First-principles data

triclinic SnAlNaTeSe3 (P1), under 2 GPa by r2SCAN (remark: without LO-TO splitting) → top optical phonon 390 cm⁻¹
tetragonal B5N2P2As (I-4m2), -1% axial strain in the [001] direction by r2SCAN (remark: without LO-TO splitting) → top optical phonon 945 cm⁻¹
BeZnTe2 (I-42d) by WC (remark: doubtful: it includes the strain energy of another functional's geometry) → energy relative to the P-4m2 structure -12.08 meV/atom
hexagonal Al6Ga2Ru (P-62m) by r2SCAN+SOC → density of states within about 0.2 eV of the Fermi level 0.248 states/eV per atom
AlSb (P63/mmc) by HSE06 → lowest optical phonon at the zone centre (negative if imaginary) 113.5 cm⁻¹
cubic AlNi4Ge3 (Im-3m) by r2SCAN+rVV10 → energy of formation -0.16 eV per atom
cubic RuV3N (Pm-3m) by PBEsol → density 7.676 g/cm³, mean distance to the nearest neighbour 2.095 Å, lattice constant a 3.870 Å, mean distance from the Ru site to its 12 nearest neighbours 2.736 Å
tetragonal Y2Ba3S6 (I4/mmm) by r2SCAN → volume 30.5 Å³ per atom
tetragonal SnAuCu (I4/mmm), biaxially strained by +1% in the (001) plane by r2SCAN → density of states within about 0.2 eV of the Fermi level 0.287 states/eV per atom, energy relative to the unstrained cell 0.920 meV/atom, mean in-plane stress, positive in tension 0.853 GPa
orthorhombic ZnTaZr (Imma) by r2SCAN+SOC → volume 18.6 Å³ per atom
tetragonal Zn2Au2La (I4/mmm), uniaxially strained by +1.5% along [001], zero transverse strain by PBEsol (remark: without LO-TO splitting) → top optical phonon 158 cm⁻¹
CsIrTe2 (R-3m), +2.25% uniaxial strain along [0001] by LDA → theoretical band gap 0.70 eV
monoclinic NbCa5O6 (C2/m), -1.2% axial strain in the [100] direction by r2SCAN → density of states within about 0.4 eV of the Fermi level 0.503 states/eV per atom, energy relative to the unstrained cell 1.122 meV/atom, uniaxial stress, positive in tension -2.291 GPa
α-quartz SiO2, (0001) plane strained biaxially by +2%, remaining dimensions unchanged by HSE06 → theoretical smallest direct gap 7.994 eV [lab value: unstrained SiO2 (P42/mnm): optical gap 8.75 eV (single crystal, 290 K, optical absorption threshold)]
tetragonal GaIr2TiLa (I-4m2) by r2SCAN → energy of formation -0.87 eV per atom
tetragonal Cu2NiPt (I-4m2) by r2SCAN+rVV10 → energy of formation -0.06 eV per atom